{"formula": "YTiRuO6", "sg": "P21/m", "xc": "HSE06", "calculated smallest valence-to-conduction band separation at the same k-point [eV]": 2.20, "calculated band-gap energy (incl. SOC) [eV]": 2.02}
{"formula": "PtSbP", "sg": "P213", "xc": "r2SCANh", "calculated smallest valence-to-conduction band separation at the same k-point [eV]": 1.34, "mass density [g/cm³]": 10.20, "energy relative to competing phases [meV atom⁻¹]": 86}
{"formula": "WSeS", "sg": "P-3m1", "expt.": "WSeS (alloy, P63/mmc): optical gap 1.77 eV (1 layer, micro-photoluminescence peak)", "xc": "HSE06", "calculated smallest valence-to-conduction band separation at the same k-point [eV]": 2.10}
{"formula": "ordered Hg0.5Cd0.5Sb", "sg": "P212121, orthorhombic", "xc": "HSE06", "calculated smallest valence-to-conduction band separation at the same k-point [eV]": 0.64}
{"formula": "LiSr2ScB4O10", "sg": "P21/c", "xc": "HSE06", "calculated smallest valence-to-conduction band separation at the same k-point [eV]": 6.76, "calculated band-gap energy (incl. SOC) [eV]": 6.76}
{"formula": "DyBO3", "sg": "Pnma", "xc": "HSE06", "remark": "4f levels left out", "calculated smallest valence-to-conduction band separation at the same k-point [eV]": 6.63}
{"formula": "rubidium disilicate (Rb2Si2O5)", "sg": "P21/c, monoclinic", "xc": "HSE06", "calculated smallest valence-to-conduction band separation at the same k-point [eV]": 5.98, "calculated band-gap energy (incl. SOC) [eV]": 5.98}
{"formula": "LuScPdB3C3Bi", "sg": "R3", "xc": "HSE06", "calculated smallest valence-to-conduction band separation at the same k-point [eV]": 0.47}
{"formula": "hafnium pyrophosphate (HfP2O7)", "sg": "P21/c, monoclinic", "xc": "HSE06", "calculated smallest valence-to-conduction band separation at the same k-point [eV]": 7.12, "calculated band-gap energy (incl. SOC) [eV]": 7.07}
{"formula": "ordered Mg0.75Cd0.25Sb2", "sg": "P1, triclinic", "xc": "HSE06", "calculated smallest valence-to-conduction band separation at the same k-point [eV]": 1.56}
{"formula": "wurtzite manganese(II) oxide", "xc": "HSE06", "calculated smallest valence-to-conduction band separation at the same k-point [eV]": 1.99}
{"formula": "YBi3O6", "sg": "Ia-3, cubic", "xc": "HSE06", "calculated smallest valence-to-conduction band separation at the same k-point [eV]": 3.65}
{"formula": "NaBeN", "sg": "R3m", "xc": "HSE06", "calculated smallest valence-to-conduction band separation at the same k-point [eV]": 1.34}
{"formula": "BaCdTe2", "sg": "P3m1, trigonal", "xc": "r2SCAN+rVV10", "calculated smallest valence-to-conduction band separation at the same k-point [eV]": 0.96}
{"formula": "TaVO4", "sg": "I41md", "xc": "r2SCAN+U", "calculated smallest valence-to-conduction band separation at the same k-point [eV]": 1.07}
{"formula": "HgAs2", "sg": "Pna21, orthorhombic", "xc": "HSEsol", "calculated smallest valence-to-conduction band separation at the same k-point [eV]": 0.92, "calculated band-gap energy (incl. SOC) [eV]": 0.91, "mass density [g/cm³]": 7.35, "energy relative to competing phases [meV atom⁻¹]": -7}
{"formula": "RbAsCl6", "sg": "F-43m", "xc": "HSE06", "calculated smallest valence-to-conduction band separation at the same k-point [eV]": 1.85}
{"formula": "(OF2)(CF4)", "sg": "Cmm2, orthorhombic", "xc": "HSE06+D3", "calculated smallest valence-to-conduction band separation at the same k-point [eV]": 6.60, "mass density [g/cm³]": 1.76, "energy relative to competing phases [meV atom⁻¹]": 32}
{"formula": "Cu2BeSiO4", "sg": "Pc", "xc": "HSE06", "calculated smallest valence-to-conduction band separation at the same k-point [eV]": 2.56}
{"formula": "Ag3Sn3Ge2Sb6", "sg": "I-43m, cubic", "xc": "HSEsol", "calculated smallest valence-to-conduction band separation at the same k-point [eV]": 1.21, "calculated band-gap energy (incl. SOC) [eV]": 0.92, "mass density [g/cm³]": 6.53, "energy relative to competing phases [meV atom⁻¹]": 94}
{"formula": "ordered Mg0.25Zn0.75S", "sg": "P-43m, cubic", "expt.": "Mg0.25Zn0.75S (alloy, P63mc): band gap 3.95 eV (film, 300 K, optical transmission)", "xc": "HSE06", "calculated smallest valence-to-conduction band separation at the same k-point [eV]": 3.62}
{"formula": "ZrSnO4", "sg": "Pmmm, orthorhombic", "xc": "HSE06", "calculated smallest valence-to-conduction band separation at the same k-point [eV]": 3.66, "calculated band-gap energy (incl. SOC) [eV]": 3.67}
{"formula": "ordered Ge0.5Si0.5", "sg": "P63mc, hexagonal", "xc": "HSE06", "calculated smallest valence-to-conduction band separation at the same k-point [eV]": 1.32}
{"formula": "Tm15H4O15F11", "sg": "P3m1", "xc": "HSE06", "remark": "4f levels left out", "calculated smallest valence-to-conduction band separation at the same k-point [eV]": 5.63, "calculated band-gap energy (incl. SOC) [eV]": 5.34}
{"formula": "Ga3AlO6", "sg": "R-3", "expt.": "Al0.5Ga1.5O3 (alloy, monoclinic beta, C2/m): band gap 5.15 eV (film, XPS energy loss onset)", "xc": "HSE06", "calculated smallest valence-to-conduction band separation at the same k-point [eV]": 5.12}
{"formula": "LiAlGeO4", "sg": "Imma", "xc": "HSE06", "calculated smallest valence-to-conduction band separation at the same k-point [eV]": 6.03, "calculated band-gap energy (incl. SOC) [eV]": 6.00, "mass density [g/cm³]": 4.36, "energy relative to competing phases [meV atom⁻¹]": 23}
{"formula": "Mg2Sn2As3P", "sg": "C2, monoclinic", "xc": "HSE06", "calculated smallest valence-to-conduction band separation at the same k-point [eV]": 1.49}
{"formula": "Ca5Ti4O13", "sg": "Cmc21", "xc": "r2SCAN", "calculated smallest valence-to-conduction band separation at the same k-point [eV]": 2.88}
{"formula": "Cu2ZnBSe3Cl", "sg": "Pmn21", "xc": "HSE06", "calculated smallest valence-to-conduction band separation at the same k-point [eV]": 2.16}
{"formula": "In5As3Se3", "sg": "Pmm2, orthorhombic", "xc": "HSE06", "calculated smallest valence-to-conduction band separation at the same k-point [eV]": 0.87}
{"formula": "kesterite Ag2CdSnS4", "xc": "HSE06", "calculated smallest valence-to-conduction band separation at the same k-point [eV]": 1.47}
{"formula": "silicon telluride (Si2Te3)", "sg": "Cm, monoclinic", "expt.": "Si2Te3 (P-31c): band gap 2.2 eV; Si2Te3 (hexagonal, P-31c): density 4.5 g/cm³", "xc": "HSE06", "calculated smallest valence-to-conduction band separation at the same k-point [eV]": 2.65, "mass density [g/cm³]": 3.58, "energy relative to competing phases [meV atom⁻¹]": 11}